CuMgMn3Ti3O12 (P1)
functional: DFT (r2SCAN)
volume: 10.3 Å³ per atom

CsBiOF2 (Pnma)
functional: DFT (r2SCAN)
volume: 21.1 Å³ per atom

Mg4Ti4B6O5 (P-3m1)
functional: DFT (PBE)
volume: 9.2 Å³ per atom

BeGeF4 (P21/m)
functional: r²SCAN+rVV10
volume: 12.9 Å³ per atom

Fe7C3 (P63mc)
functional: DFT (r2SCAN)
volume: 9.1 Å³ per atom
measured: Fe7C3 (Pnma): volume = 9.31 Å³/atom (diffraction)

Cs2NaGaBr6 (Fm-3m)
functional: DFT (r2SCAN)
volume: 32.9 Å³ per atom

antiperovskite Nd3PbN (Pm-3m)
functional: DFT (PBE)
volume: 25.6 Å³ per atom

NpMnB4 (Cmmm)
functional: DFT (r2SCAN)
volume: 9.8 Å³ per atom

CaAgAs (P4/nmm)
functional: DFT (PBE)
volume: 22.3 Å³ per atom
measured: CaAgAs (P-62m): volume = 21.32 Å³/atom (diffraction)

Li9Nd3Cu4 (P4/mmm)
functional: DFT (r2SCAN)
volume: 20.5 Å³ per atom

KNi2TeO6 (P21)
functional: DFT (PBE)
volume: 15.3 Å³ per atom

Pt3Tl2 (P63/mmc)
functional: DFT (r2SCAN)
volume: 19.6 Å³ per atom
measured: volume = 19.11 Å³/atom (diffraction)